Calculated properties

Calculations on NbSe₂ in P6₃/mmc (biaxial ε∥ = -2%, (0001) plane) with r2SCAN+D3(BJ) yield a cell volume per atom of 21.0 Å³/atom. As measured, unstrained NbSe2 (P-6m2) has a volume of 22.24 Å³/atom (diffraction).

With PBEsol, we obtain for HfCu₂Zn in P4/mmm (in the unit cell of TiCu₂Zn) a B0 of 191 GPa.